DFT results

Zn3V2Si4O14 [C2/c] / r2SCAN+U / net spin moment: 0.17 Bohr magnetons per atom
La1 Ni2 Sb1 Sn1 [P4/nmm, tetragonal] / r2SCAN / EFG tensor eigenvalue Vzz for La: 1.09 ×10²¹ V/m² / asymmetry parameter of the electric field gradient at La: 0.00 / magnitude of CQ(La): 5.43 MHz / frequency of the uppermost La NQR line: 1.16 MHz / EFG tensor eigenvalue Vzz for Sn: 1.42 ×10²¹ V/m² / asymmetry parameter of the electric field gradient at Sn: 0.00
Li1 Nb1 Se3 [Cc, monoclinic] / r2SCAN shifted to the HSE06 gap / refractive index for 589 nm light polarised parallel to the c-axis: 3.48 / index of refraction for 589 nm light polarized perpendicular to the bc-plane: 3.06 / index of refraction for b-polarized light (589 nm): 3.22
RaCoCm2S5 [I4/mcm, tetragonal] / r2SCAN shifted to the HSE06 gap / real part of the refractive index at 589 nm with the electric field perpendicular to c: 2.77 / refractive index for 589 nm light polarised parallel to the c-axis: 2.98
Ge2 O4 Sn1 [P42/mbc, tetragonal] / r2SCAN / nearest-neighbour Ge–O distance: 1.98 Å / nearest-neighbour Sn–O distance: 2.06 Å
Ag3 Nb1 Se2 Te2 [Cmm2, orthorhombic] / r2SCAN+rVV10 / linear pressure coefficient of Eg: -29.9 meV/GPa / theoretical band gap volume deformation potential: 0.74 eV / theoretical derivative of the smallest direct gap with respect to ln V: 0.09 eV / bulk modulus −V(∂P/∂V): 24.6 GPa
C8H10Ag2N6O4S [C2/c, monoclinic] / r2SCAN+rVV10 / elastic stiffness constant C44: 13.4 GPa / elastic stiffness constant C55: 16.6 GPa / elastic stiffness constant C66: 11.9 GPa / elastic stiffness constant C15: -7.8 GPa / elastic stiffness constant C25: 1.3 GPa / elastic stiffness constant C35: -5.9 GPa
Ba2Mg6Al [C2/m] / r2SCAN / absorption cross section per unit volume of a small sphere in water from 400 to 700 nm: 20 μm²/μm³ / absorption cross section per unit volume of a small sphere in water from 700 to 1350 nm: 4.8 μm²/μm³
MgSO4·4H2O [P21/c, monoclinic] / r2SCAN+rVV10 / hole effective mass at 14° from the normal to the ab plane: 15 m_e / effective mass of holes at 14° to the a-axis: 27 m_e / hole mass along the b-axis: 30 m_e
Pt2 Ti1 Zn1 [Pmmn, orthorhombic] / r2SCAN / ⟨q_Bader⟩(Ti): 1.62 e / ⟨q_Bader⟩(Pt): -1.02 e / ⟨q_Bader⟩(Zn): 0.43 e
Bi2Rh2O7 [Fd-3m] / r2SCAN / EFG tensor eigenvalue Vzz for Bi: -6.53 ×10²¹ V/m² / asymmetry parameter of the electric field gradient at Bi: 0.00 / magnitude of CQ(Bi): 66.6 MHz / frequency of the uppermost Bi NQR line: 11.1 MHz / EFG tensor eigenvalue Vzz for Rh: -6.88 ×10²¹ V/m² / asymmetry parameter of the electric field gradient at Rh: 0.00
Ba2 Ge1 S4 [P21/m, monoclinic] / r2SCAN+rVV10 / E_f: -1.74 eV per atom
As1 Mn1 S1 [P21/c, monoclinic] / r2SCAN / Fermi-level density of states: 0.32 per eV per atom
Cs1 K1 Pt1 Se2 [Imm2, orthorhombic] / HSE06 / theoretical band gap: 2.00 eV
potassium metaniobate (KNbO3) [P4mm, tetragonal] / r2SCAN / magnitude of CQ(Nb): 44.3 MHz / frequency of the uppermost Nb NQR line: 7.39 MHz; vs observed: KNbO3 (Amm2): quadrupole coupling 23.1 MHz (for Nb, for ⁹³Nb)
Mg1 Mn5 Se6 [C2/m, monoclinic] / r2SCAN / theoretical band gap: 1.62 eV